Simulation summary

Ca3 O1 Si1 (space group Pm-3m), Ge on the Si site, sublattice concentration 1/7 by r²SCAN -> lattice constant a 4.697 Å, mean distance from the doped site to its 12 nearest neighbours 3.324 Å, change in volume per atom 0.092 %
Fe1 Ga3 (space group P4_2/mnm) by r²SCAN -> lattice constant a 6.185 Å, lattice constant c 6.494 Å [lab value: a = 6.267, c = 6.56 Å (tetragonal, powder XRD)]
La4 Ni3 O8 (space group Fmmm), Ir on the Ni site (site 1 of 2), sublattice concentration 1/6 by r²SCAN -> lattice constant a 5.618 Å, lattice constant b 5.620 Å, lattice constant c 26.23 Å, mean distance from the doped site to its 4 nearest neighbours 2.028 Å
Cd2 Hg2 Mg1 Te5 (space group Cm), Zn on the Hg site (site 1 of 2), sublattice concentration 1/6 by r²SCAN -> lattice constant a 15.26 Å, lattice constant b 4.615 Å, lattice constant c 11.27 Å, mean distance from the doped site to its 4 nearest neighbours 2.671 Å, change in volume per atom -1.434 %
Ba2 Mg3 Si4 (space group P-1), As on the Si site (site 2 of 4), sublattice concentration 1/16 by r²SCAN -> lattice constant a 4.591 Å, lattice constant b 6.574 Å, lattice constant c 15.64 Å, mean distance from the doped site to its 5 nearest neighbours 2.780 Å, change in volume per atom 1.121 %
Co1 Cu1 Pt1 Ti1 (space group Pmmm), Au on the Pt site, sublattice concentration 1/8 by r²SCAN -> lattice constant a 3.522 Å, lattice constant b 3.738 Å, lattice constant c 3.938 Å, mean distance from the doped site to its 12 nearest neighbours 2.665 Å, change in volume per atom 0.574 %
Al2 Au1 Zr1 (space group P4/mmm) by r²SCAN -> lattice constant a 4.180 Å, lattice constant c 3.979 Å
chalcopyrite ZnGeAs2, Te on the As site, sublattice concentration 1/16 by r²SCAN -> lattice constant a 5.725 Å, lattice constant c 11.30 Å, mean distance from the doped site to its 4 nearest neighbours 2.678 Å, change in volume per atom 2.755 %
Ir5 Mo2 Pt1 (space group Amm2) by r²SCAN -> lattice constant a 4.407 Å, lattice constant b 5.527 Å, lattice constant c 9.531 Å
Mg3RhPt2 (space group P-3m1), Ca substituting for Mg (next to 4 Pt and 4 Rh), 1 in 24 by r²SCAN -> lattice constant a 4.424 Å, lattice constant c 10.82 Å, mean distance from the doped site to its 8 nearest neighbours 2.792 Å, change in volume per atom 1.369 %
Ir1 La1 Zn1 (space group P-6m2) by r²SCAN -> lattice constant a 4.333 Å, lattice constant c 4.057 Å, density 9.984 g/cm³, mean distance to the nearest neighbour 2.741 Å, shortest distance between two atoms 2.501 Å
rhombohedral YOCl, Br on the Cl site, sublattice concentration 1/8 by r2SCAN+D3(BJ) -> lattice constant a 3.788 Å, lattice constant c 28.26 Å, mean distance from the doped site to its 3 nearest neighbours 2.919 Å, change in volume per atom 1.416 %
cubic BaNbO3, Zr on the Nb site, Zr doping level: 14.3% by r²SCAN -> lattice constant a 4.114 Å, mean distance from the doped site to its 6 nearest neighbours 2.103 Å, change in volume per atom 1.040 %
As4 Ga3 In2 Sb1 (space group I-4m2) by r²SCAN -> lattice constant a 4.189 Å, lattice constant c 29.80 Å
As2 Cu2 Hf1 (space group P-3m1) by r²SCAN -> lattice constant a 3.923 Å, lattice constant c 6.350 Å
Mo1 S3 Se1 W1, freestanding sheet by r²SCAN -> lattice constant a 3.215 Å, lattice constant b 5.566 Å, mean distance to the nearest neighbour 2.425 Å, height between the outermost atoms 3.264 Å, mean distance from Mo to its 6 nearest neighbours 2.448 Å
Mg1 Ni4 Sc1 (space group F-43m) by r²SCAN -> lattice constant a 6.786 Å
In2 Mg1 (space group I4/mmm), Ag on the Mg site, sublattice concentration 1/9 by GGA-PBEsol -> lattice constant a 3.270 Å, lattice constant c 13.07 Å, mean distance from the doped site to its 12 nearest neighbours 3.136 Å, change in volume per atom -1.234 %
Br1 Cr1 Se1 (space group P3m1) by r2SCAN+rVV10 -> lattice constant a 3.606 Å, lattice constant c 6.159 Å
In3 Pt12 Ta1 (space group P4/mmm), Zn on the In site (site 1 of 2), sublattice concentration 1/6 by r²SCAN -> lattice constant a 3.991 Å, lattice constant c 15.94 Å, mean distance from the doped site to its 12 nearest neighbours 2.787 Å, change in volume per atom -1.043 %
As5 Au1 Sr8 (space group I-4), Ca on the Sr site (site 2 of 2), sublattice concentration 1/16 by r²SCAN -> lattice constant a 9.491 Å, lattice constant c 9.405 Å, mean distance from the doped site to its 10 nearest neighbours 3.405 Å, change in volume per atom -0.963 %
Ga2 Os1 (space group Fddd) by r²SCAN -> lattice constant a 4.718 Å, lattice constant b 8.257 Å, lattice constant c 8.705 Å, density 12.91 g/cm³, mean distance to the nearest neighbour 2.568 Å, shortest distance between two atoms 2.568 Å
Co12 Mo1 Nb2 Ta1 (space group I4mm) by r²SCAN -> lattice constant a 5.075 Å, lattice constant c 14.36 Å
Co1 Mg6 Sn2 (space group P-62m) by r²SCAN -> lattice constant a 8.087 Å, lattice constant c 3.271 Å